## Cd8MgSnS2Te4Se4 in P2/m
GGA-PBEsol results
E_f: -0.45 eV atom⁻¹

## trigonal ScPtZn in No. 157, C_{i}[0] center, cell size N_atoms = 27
GGA-PBEsol results
density of states within about 0.4 eV of the Fermi energy: 0.592 states/eV per atom

## trigonal InSiTe3 in No. 162, Rh_{In} center, 1 of 6 replaced
HSE06 results
remark: doubtful: it includes the strain energy of another functional's geometry
energy of substitution: -0.53 eV

## tetragonal LaPt2ZnSi in No. 129
r²SCAN+SOC results
remark: doubtful: it includes the strain energy of another functional's geometry
E_f: -1.03 eV atom⁻¹

## VMnS4 in P-1
r²SCAN+rVV10 results
density of states within about 0.4 eV of the Fermi energy: 0.338 states/eV per atom
spin polarization near the Fermi level: 80.67 %
largest on-site spin moment: 3.189 μ_B

## Ti2Ru3Ga in P-3m1, (10-10) surface, 7.4 Å film
r²SCAN results
E_surf: 2.75 J/m2

## orthorhombic Sr5In3 in No. 69
r²SCAN+SOC results
density of states within about 0.4 eV of the Fermi energy: 0.962 states/eV per atom

## (11-20)-oriented rhombohedral MgCd2Zn2Se5 surface in No. 160, 6.2 Å thick layer
HSE03 results
calculated lowest direct bandgap: 2.521 eV

## tetragonal Cr2TaNbF12 in No. 139
r²SCAN results
largest on-site spin moment: 3.213 μ_B

## (1 1 0)-oriented tetragonal Hf4IrAu surface in No. 123, 4.6 Å thick layer
r²SCAN+D3(BJ) results
remark: doubtful: it includes the strain energy of another functional's geometry
E_surf: 2.20 J/m2

## (1 1 0)-oriented tetragonal Mo4Cr5 surface in No. 139, 6.3 Å thick layer
r²SCAN results
density of states within about 0.2 eV of the Fermi energy: 1.038 states/eV per atom

## Ru3PtGa4 in R-3m, Si substituting for Ga (14-fold site), 1 in 16
HSE06 results
energy of substitution: -0.65 eV

## (11-20)-oriented 1T-palladium diselenide surface, 7.5 Å thick layer
r²SCAN+rVV10 results
WF: 4.86 eV
measured: PdSe2 (puckered pentagonal layered, Pbca): work function 4.88 eV (film, 20 layers, Kelvin probe force microscopy)

## chalcopyrite CdSnAs2 in I-42d, Pb substituting for Sn, 1 in 8
r²SCAN0 results
remark: doubtful: the run may have ended in a false, metastable or unconverged electronic or spin state
calculated ε(lowest unoccupied) − ε(highest occupied): 0.076 eV

## ZnBi2F12, neutral F vacancy (site 3 of 6) in a sheet, 30-atom cell
r²SCAN results
remark: doubtful
electron affinity: 8.26 eV

## trigonal Ru2Ni5Ge2Si2 in No. 156, Ru_{Si}[0] center (11-fold site), supercell size: 33 atoms, reference: pure elements
PET-OMat-S (machine-learned potential) results
E_f: 2.58 eV

## CdI2-type SiS2 in P-3m1, Se substituting for S, 2.08% Se
HSE06+D3 results
calculated widest gap in the density of states around EF: 2.160 eV
calculated ε(lowest unoccupied) − ε(highest occupied): 2.160 eV

## tetragonal Ba2IrAgN in No. 123, Va_{N}[0] center, cell size N_atoms = 30
GGA-PBEsol results
density of states within about 0.4 eV of the Fermi energy: 0.456 states/eV per atom

## (0001)-oriented hexagonal La3Co3Sb surface in No. 176, 4.2 Å thick layer
PBEsol+DMFT results
largest lasting magnetic moment of any d shell in the paramagnetic regime: 0.160 μ_B
maximum instantaneous local moment of a d shell: 1.377 μ_B

## tetragonal ordered Ga0.8Al0.2As in No. 82
r²SCAN results
unit-cell parameter a: 8.960 Å
cell length c: 5.669 Å

## θ-manganese mononitride
BEEF-vdW results
density of states within about 0.4 eV of the Fermi energy: 0.411 states/eV per atom
largest on-site spin moment: 3.267 μ_B
measured: MnN (θ, tetragonally distorted rocksalt, I4/mmm): ordered moment 3.3 μB (for Mn, 298 K, neutron powder diffraction)

## beta1-K2ThF6
B1WC results
calculated widest gap in the density of states around EF: 8.586 eV
calculated ε(lowest unoccupied) − ε(highest occupied): 8.586 eV

## (11-20)-oriented trigonal Ni2AuInSb surface in No. 156, 8.5 Å thick layer
HSE06 results
density of states within about 0.2 eV of the Fermi energy: 0.362 states/eV per atom

## monoclinic InAl2AsSb2 in No. 8
SevenNet-0 (machine-learned potential) results
volume per atom: 29.8 Å3/atom